DFT results

| Formula | Space group | Case | Theory | Remark | Result | experiment |
|---|---|---|---|---|---|---|
| Cs2Te | Pnma | - | strained cells' levels (r²SCAN, without spin-orbit coupling) | - | deformation potential E$_{def}$ of the valence band 1.2 eV | - |
| MgAg$_{5}$Al$_{2}$ | Fmm2 | - | r²SCAN | - | volume 16.8 Å^3/atom | - |
| CaFe$_{3}$O$_{5}$ | Cmcm | - | r²SCAN | - | maximum local moment m$_{max}$ 3.61 μB; saturation magnetization 0.00 T; lowest energy among non-FM spin configurations, referenced to FM -114 meV per magnetic atom | ordered moment = 3.792 μB (for Fe, 5 K, neutron powder diffraction) |
| Ga$_{2}$GeTe | P$\bar{4}$m2 | (101) surface | r²SCAN+rVV10 | may be polar | γ$_{surf}$ 0.83 J/m² | - |